Simulation summary

lead(II) metasilicate (PbSiO$_3$) (Pm-3m); optPBE-vdW; atomic volume: 10.6 Å³/atom; vs expt.: PbSiO3 (P2/c): volume 14.79 Å³/atom (diffraction)
Mg$_3$CaSe$_4$ (Cm); GW (G₀W₀@r2SCAN); computed lowest direct bandgap: 4.281 eV
zirconium diantimonide (ZrSb$_2$) (I4/mcm); HSE06 hybrid DFT (remark: without LO-TO splitting); highest phonon wavenumber at q = 0 (without LO–TO splitting): 261 cm-1
Cd$_2$BaO$_3$ (P-3m1); r2SCAN meta-GGA (remark: doubtful: two programs disagree under PBEsol); Tr(κ$_L$)/3 at room temperature: 2.875 W/m-K; κ$_{ph}$(300 K) perpendicular to the c axis: 2.684 W/m-K; direction-averaged lattice contribution to the thermal conductivity at room temperature with every element isotopically pure: 2.887 W/m-K